DFT results

According to PBEsol, PdPtSn₈ (C222) has a cell volume per atom of 24 Å^3/atom. According to PBE, fcc Zr has a cell volume per atom of 23 Å^3/atom. Experimentally, Zr (Im-3m) has a volume of 23.72 Å³/atom (diffraction). According to PET-OMAD-S+D3(BJ) (machine-learned potential), In₂AlGaO₆ (R3) ((0001)-plane biaxial strain: +2.4%) has a cell volume per atom of 11 Å^3/atom. According to PET-OMat-S (machine-learned potential), GeSb₂SeTe₃ (Imm2) has a cell volume per atom of 33 Å^3/atom. At the PBE level, Cd₄SSeTe₂ (P3m1) ((0001)-plane biaxial strain: -1.5%) shows a cell volume per atom of 31 Å^3/atom. According to PBE, MgAl₃ (Cmmm) ((001)-plane biaxial strain: +1.5%) has a cell volume per atom of 18 Å^3/atom. At the PBE level, Li3SbNi2O6 (C2/c) shows a cell volume per atom of 10 Å^3/atom. In the lab, Li3SbNi2O6 (C2/m) shows a volume of 9.40 Å³/atom (298 K, diffraction). At the PBE level, TaNbP₂ (Imm2) (+1% strain applied along the [010] axis) shows a cell volume per atom of 16 Å^3/atom. At the r2SCAN level, Cu₂ScAlO₄ (C2/m) (-1% strain applied along the [010] axis) shows a cell volume per atom of 11 Å^3/atom. At the PBE+D3(BJ) level, AlB₅N₆ (P-6m2) shows a cell volume per atom of 10 Å^3/atom. At the MACE-MPA-0 (machine-learned potential) level, HfZrTiO6 (P3m1) shows a cell volume per atom of 11 Å^3/atom. According to PET-OMAD-S (machine-learned potential), Cs₂InAlCl₆ (Fm-3m) has a cell volume per atom of 30 Å^3/atom. According to LDA+U, MnPS₃ (C2/m) has a cell volume per atom of 19 Å^3/atom. According to r2SCAN, K2AuYCl6 (Fm-3m) has a cell volume per atom of 30 Å^3/atom. At the GFN1-xTB (tight binding) level, Nb₂S₃Se (P3m1) (remark: doubtful: it relaxed to a cell whose proportions differ from the given one's by over 8%) shows a cell volume per atom of 16 Å^3/atom. According to rev-vdW-DF2, MgSn₃Zn₂O₆ (P4mm) has a cell volume per atom of 17 Å^3/atom. At the PBE level, ScBiAl₂O₆ (R32) shows a cell volume per atom of 10 Å^3/atom. According to SevenNet-0 (machine-learned potential), alpha-cristobalite SiO₂ has a cell volume per atom of 15 Å^3/atom. In the lab, it shows a volume of 14.36 Å³/atom (301 K, diffraction). At the PET-MAD-S 1.6 (machine-learned potential) level, KSr₂AsCl₂ (P-6m2) shows a cell volume per atom of 32 Å^3/atom. According to LDA, Ga₂AlN₃ (P3m1) has a cell volume per atom of 11 Å^3/atom. According to PBE, wurtzite BeTe has a cell volume per atom of 23 Å^3/atom. According to PBE, Hf₃ZrS₈ (P-42m) has a cell volume per atom of 21 Å^3/atom. According to AM05, ScAlO3 (R3c) has a cell volume per atom of 10 Å^3/atom. Experimentally, ScAlO3 (Pnma) has a volume of 9.30 Å³/atom (293 K, diffraction). According to PBEsol, ScInGeO (R-3m) has a cell volume per atom of 18 Å^3/atom. At the PBEsol level, PbSbAsO₆ (P-31c) ((0001)-plane biaxial strain: -2.4%) shows a cell volume per atom of 13 Å^3/atom. At the r2SCAN+rVV10 level, GeSi3C4 (Pmm2) shows a cell volume per atom of 11 Å^3/atom. According to PBE+U, K2Fe6O7 (Pnnm) has a cell volume per atom of 14 Å^3/atom. At the PBEsol level, In₂GaAlS₅O (Cm) (-2.4% strain applied along the [010] axis) shows a cell volume per atom of 19 Å^3/atom. According to r2SCAN+rVV10, tetragonal perovskite BaTiO₃ has a cell volume per atom of 13 Å^3/atom. When BaTiO3 (P4mm) is measured, the volume is 12.81 Å³/atom (298 K, diffraction). According to CHGNet 0.3.0 (machine-learned potential), GeSi₂O₆ (C222) ((001)-plane biaxial strain: -2.4%) has a cell volume per atom of 15 Å^3/atom. At the PET-MAD-S 1.6 (machine-learned potential) level, Sn₆Si₅C (P3m1) shows a cell volume per atom of 25 Å^3/atom. According to WC, rock-salt CaO (Fm-3m) (+3% biaxial strain in the (001) plane) has a cell volume per atom of 14 Å^3/atom. Experimentally, unstrained CaO (Fm-3m) has a volume of 13.97 Å³/atom (293 K, diffraction).